DFT results

Ba2FeLi (space group R3m)
functional: hybrid DFT (HSE06)
maximum local spin moment: 3.353 μB

Pb2Fe2OS2F2 (space group I4/mmm, #139), -2% biaxial strain in the (001) plane
functional: DFT (r2SCAN)
maximum local spin moment: 3.378 μB
E(ε) − E(0): 7.722 meV atom⁻¹
⟨σ_∥⟩ (tension positive): -3.799 GPa

NaLaVO4 (space group P4/nmm, #129), -2.25% uniaxial strain along [001], other dimensions held
functional: DFT (r2SCAN)
remark: not the ground state
maximum local spin moment: 0.762 μB
E(ε) − E(0): 3.379 meV atom⁻¹
uniaxial normal stress (compression negative): -3.862 GPa

CaMnSi2O6 (space group R-3), -2% uniaxial strain along [11-20]
functional: r²SCAN+rVV10
maximum local spin moment: 4.406 μB
E(ε) − E(0): 1.805 meV atom⁻¹
uniaxial normal stress (compression negative): -2.291 GPa

GdCuOSe (space group P4/nmm, #129)
functional: DFT (r2SCAN)
maximum local spin moment: 6.912 μB

CoNiF2Br2 (space group Pm)
functional: BEEF-vdW
maximum local spin moment: 2.598 μB
E_mix (ref. CoFBr and NiFBr, both P21/m): 3.801 meV atom⁻¹

TaIrCoAl (space group R3m), -1% biaxial strain in the (110) plane
functional: hybrid DFT (HSE06)
maximum local spin moment: 1.803 μB

FrRuF6 (space group R-3, #148)
functional: MS-PBEl
maximum local spin moment: 2.157 μB

MgMn2O3 (space group C2/m)
functional: PBEsol+SOC
maximum local spin moment: 4.282 μB
magnitude of the largest atomic orbital magnetic moment: 0.001 μB

Cu2WBr6 (space group R-3, #148)
functional: hybrid DFT (HSE06)
maximum local spin moment: 1.562 μB

NaLi2MoF6 (space group R-3), +3% uniaxial strain along [0001]
functional: optB88-vdW
maximum local spin moment: 2.540 μB

SrNi2F6 (space group P-31m, #162)
functional: r²SCAN0
maximum local spin moment: 1.820 μB

Ba6CoNi2Ge3 (space group Cm, #8)
functional: DFT (r2SCAN)
remark: doubtful
maximum local spin moment: 1.818 μB
E_mix (ref. Ba2NiGe and Ba2CoGe, both R3m): -9.592 meV atom⁻¹

Sn2CuO2Cl2 (space group C2/m)
functional: HISS
maximum local spin moment: 0.768 μB

wolframite NiWO4, +1% biaxial strain in the (001) plane
functional: r²SCAN+rVV10
remark: not the ground state
maximum local spin moment: 1.677 μB
E(ε) − E(0): 1.953 meV atom⁻¹
⟨σ_∥⟩ (tension positive): 2.953 GPa
expt.: NiWO4 (P2/c): ordered moment = 2.25 μB (for Ni, by neutron diffraction, on a single crystal)

CaReF6 (space group R-3m, #166), on the lattice of SrReF6
functional: DD-RSH-CAM
maximum local spin moment: 1.963 μB

Ag2MnSnS4 (space group I-42m)
functional: N12
maximum local spin moment: 3.998 μB

Ag2MnGeS4 (space group I-4, #82)
functional: HISS
maximum local spin moment: 4.515 μB

rhombohedral BiFeO3, +2% biaxial strain in the (10-10) plane
functional: MS-B86bl
maximum local spin moment: 3.911 μB
expt.: unstrained BiFeO3 (perovskite, R3c): ordered moment = 3.7 μB (for Fe, neutron diffraction)

FeCuC5N6O (space group I4mm, #107), -1.2% biaxial strain in the (001) plane
functional: PBEsol+U
maximum local spin moment: 0.731 μB

CoPt3O6 (space group Cmmm, #65), at 2 GPa
functional: MS1
remark: not the ground state
maximum local spin moment: 2.709 μB

CdRuF6 (space group R-3, #148)
functional: DFT (r2SCAN)
maximum local spin moment: 1.325 μB

AgMnAlTe3 (space group Cm, #8)
functional: TM
remark: not the ground state
maximum local spin moment: 4.305 μB

TiVI6 (space group P-31m, #162)
functional: DFT (r2SCAN)
remark: not the ground state
maximum local spin moment: 2.483 μB

SrRuO4F (space group C2/m, #12)
functional: HISS
maximum local spin moment: 0.458 μB

MnO (space group Cmc21)
functional: PBEsol+U
remark: doubtful: it relaxed to a cell whose proportions differ from the given one's by over 8%
maximum local spin moment: 4.532 μB
expt.: MnO (Fm-3m): ordered moment = 5 μB (for Mn, neutron diffraction)

Ba2LaRuO6 (space group R-3, #148), +1% uniaxial strain along [0001]
functional: B1WC
remark: not the ground state
maximum local spin moment: 2.103 μB
expt.: unstrained Ba2LaRuO6 (P-1): ordered moment = 1.96 μB (powder, for Ru, neutron diffraction)

VPb2I6 (space group C2/m, #12)
functional: rVV10
maximum local spin moment: 2.763 μB

Fr2MnI2Cl4 (space group I4/mmm, #139), +1% biaxial strain in the (001) plane
functional: PBEsol+SOC
maximum local spin moment: 3.325 μB
magnitude of the largest atomic orbital magnetic moment: 0.010 μB

Na2MnSnTe4 (space group P-4, #81)
functional: HSE12
maximum local spin moment: 4.442 μB

α-O (space group C2/m), at 3 GPa
functional: r²SCAN+SOC
maximum local spin moment: 0.834 μB
magnitude of the largest atomic orbital magnetic moment: 0.001 μB

Cu2MoBr6 (space group R-3)
functional: hybrid DFT (HSE06)
maximum local spin moment: 1.799 μB